Simulation summary

With HSE, we obtain for the Ti-Nb-V-Co compound Ti8NbVCo2 (No. 139) (under biaxial strain of +3% in the (001) plane, other dimensions fixed) an electronic DOS in a window of about ±0.4 eV centered on the Fermi energy of 1.187 states/eV per atom.
Calculations on the niobium platinum silicide NbPtSi (No. 186) (constrained to the HfPtSi lattice) with GGA-PBEsol yield an electronic DOS in a window of about ±0.2 eV centered on the Fermi energy of 0.974 states/eV per atom, a direction-averaged Drude plasma frequency of 2.935 eV, a Drude ħω_p (ab-plane component) of 2.606 eV, an ω_p ∥ c of 3.502 eV, a mean ρ_0 × λ over crystal directions of 14.57 10⁻¹⁶ Ω m² and a ρ_0λ within the basal plane of 15.30 10⁻¹⁶ Ω m².
With HSE12, we obtain for the sodium lithium beryllium antimonide NaLiBe2Sb2 (No. 164) a calculated E_g (direct) of 2.299 eV.
Calculations on the Ta-Pt compound TaPt3 (No. 221) with rev-vdW-DF2 yield an electronic DOS in a window of about ±0.2 eV centered on the Fermi energy of 1.314 states/eV per atom, a mean carrier speed at the Fermi energy of 2.480 10⁵ m/s, an isotropic shear modulus μ (Hill approximation) of 71.11 GPa, a polycrystalline Young's modulus (Hill) of 196.4 GPa, a C11 of 377.7 GPa and a C12 of 223.1 GPa.
With optB86b-vdW, we obtain for the Ca-Mn-Bi compound CaMn2Bi2 (No. 11) (remark: not the ground state) a net spin moment of 1.33 μ_B/atom.
Calculations on MgCd2Ir2Ag (I4mm) with HSE yield an atomic volume of 16.8 Å³/atom.
Calculations on Sb3O4Br (No. 123) with PBEsol+D3 yield a calculated band gap of 0.20 eV.
Calculations on the cesium strontium chloride Cs2SrCl4 (No. 139) with HSE yield an average electron effective mass of 0.44 m0.
Calculations on the Mn-Rh-Ga compound MnRh2Ga (No. 225) with HSE yield a calculated band gap of 0.00 eV.
Calculations on Sc4NiIr3 (I4/mmm) with r²SCAN yield a resistivity ρ at 300 K of 8.7 uOhm cm.
With r²SCAN, we obtain for K6OTe2 (No. 225) a calculated E_g (direct) of 1.807 eV.
With GGA-PBEsol, we obtain for the platinum silicide PtSi2 (No. 64) (constrained to the NiSi2 lattice) a calculated band gap of 0.00 eV.
Calculations on CdPbSSe (No. 187) with r2SCAN+rVV10 yield a directionally averaged hole effective mass (harmonic mean) of 0.390 m0.
With r²SCAN, we obtain for Ag2CdSnS2Se2 (No. 42) (remark: without LO-TO splitting) a highest Γ-point phonon frequency of 318 cm^-1.
When CaWO4 (I41/a) is measured, the volume is 13.04 Å³/atom (298 K, diffraction). Calculations on CaWO4 (P2/c) with GGA-PBEsol yield an atomic volume of 12.7 Å³/atom.
With HSEsol, we obtain for KAg2PSe4 (No. 121) an atomic volume of 25.3 Å³/atom.